Computed values

crystal, symmetry, system, theory, remark, result, experimental value
Pt₃TeSSe₄, "P3m1, No. 156", -, HSE06+D3(BJ), doubtful: it relaxed to a cell whose proportions differ from the given one's by over 8%, K0 79 GPa, -
Ga₇PBi₆, "I4̄m2, No. 119", -, BEEF-vdW, -, D(E) averaged from about 0.4 eV below to about 0.4 eV above EF 0.170 states/eV per atom, -
SnLiKS₂, "C2/m, No. 12", under 4 GPa pressure, DFT (r2SCAN), -, mean atomic volume 22.8 Å^3/atom, -
W3Te2S4, P1, -, MACE-MPA-0 (machine-learned potential), doubtful: it includes the strain energy of another functional's geometry, enthalpy of mixing ΔH_mix from the R3m end members WS₂ and WTe₂ 62.11 meV atom⁻¹, -
RbIn4I5, I4/m, +2.25% biaxial strain in the (001) plane, DFT (LDA), -, E(ε) − E(0) 6.180 meV atom⁻¹; average in-plane stress (tensile positive) 1.065 GPa, -
Mo₃Ta, "Immm, No. 71", -, PET-OMat-S (machine-learned potential), -, mean atomic volume 16.3 Å^3/atom, -
K₆B₂SbAsP₂, "P1, No. 1", -, r2SCANh, -, calculated band-gap energy 2.28 eV, -
WRbCs₂Cl₆, "Fm3̄m, No. 225", -, PET-MAD-S 1.6 (machine-learned potential), -, mean atomic volume 32.9 Å^3/atom, -
In₅Al₂As₅Bi₂, "R3m, No. 160", -, DFT (PBEsol), -, Hill shear modulus 22.23 GPa; E_Hill 58.24 GPa; stiffness matrix element C11 84.87 GPa; stiffness matrix element C12 36.84 GPa; stiffness matrix element C13 30.91 GPa; stiffness matrix element C33 92.29 GPa, -
TiSi₃C₄, "Cm, No. 8", -, hybrid DFT (HSE06), -, average electron effective mass 0.51 m_0, -
ordered In₀.₄Al₀.₆As₀.₄Sb₀.₆, "R3m, No. 160", -, PET-OMat-S (machine-learned potential), -, lowest zone-center optical phonon frequency (negative if imaginary) 29.17 cm⁻¹, -
BaCa₂Te₃, "P3̄m1, No. 164", -, LDA (VWN), -, average electron effective mass 0.37 m_0, -
Ir₂Mo, "Cmcm, No. 63", -, r2SCAN+rVV10, -, enthalpy of formation -0.35 eV atom⁻¹, -
Y2Si3, Imm2, -, rSCAN, -, D(E) averaged from about 0.2 eV below to about 0.2 eV above EF 0.295 states/eV per atom, -
pyrite-type lead dioxide, -, [110]–[001] shear strain: +4.5%, DFT (LDA), -, lowest zone-center optical phonon frequency (negative if imaginary) 21.04 cm⁻¹, -
MgCeSn, I4/mmm, "+3% biaxial strain in the (100) plane, other dimensions held", DFT (r2SCAN), -, D(E) averaged from about 0.2 eV below to about 0.2 eV above EF 0.422 states/eV per atom; spin polarisation near the Fermi level 33.79 %; max. atomic spin moment ms 1.066 Bohr magnetons; E(ε) − E(0) 17.66 meV atom⁻¹; average in-plane stress (tensile positive) 3.152 GPa, "unstrained MgCeSn (Pnma): ordered moment 1.45 μB (for Ce, 2 K, neutron powder diffraction)"
Ti3RuAl2N2, P3m1, -, DFT (LDA), -, D(E) averaged from about 0.2 eV below to about 0.2 eV above EF 0.671 states/eV per atom, -
ordered Sc₀.₅In₀.₅WN₃, "Pm, No. 6", -, DFT (PBEsol), -, mean interatomic distance between scandium and its 6 nearest neighbouring atoms 2.235 Å; mean interatomic distance between indium and its 6 nearest neighbouring atoms 2.300 Å, -
K2Na2SeTe, P4mm, -, DFT (PBEsol), -, average electron effective mass 0.23 m_0, -
Ti2W, I4/mmm, -3% biaxial strain in the (001) plane, EAM (force field), doubtful: it relaxed to a cell whose proportions differ from the given one's by over 8%; without LO-TO splitting, maximum zone-center phonon frequency (no LO-TO splitting) 252 cm⁻¹, -
La3AgN3, P4/mmm, -, BEEF-vdW, -, enthalpy of formation -1.05 eV atom⁻¹, -
Sr2PtCu3, R-3m, -, DFT (PBEsol), -, ρλ perpendicular to the c-axis 23.04 10⁻¹⁶ Ω m²; ρ0λ along c 16.75 10⁻¹⁶ Ω m²; VRH Poisson's ratio 0.369; polycrystalline longitudinal sound velocity 3.590 km/s; polycrystalline shear wave velocity 1.634 km/s; Debye temperature (elastic) 207.5 K, -
Pb2ZnSnTe4, R3m, -, DFT (PBEsol), -, density 7.683 g/cm^3; average nearest-neighbor distance 3.053 Å; lattice constant a 4.380 Å; length of lattice vector c 43.28 Å; mean bond length between the Zn site and its 6 nearest neighbours 2.925 Å, -
FePt2Ni2, C2/m, -, OFR2, -, net spin moment 0.91 Bohr magnetons per atom, -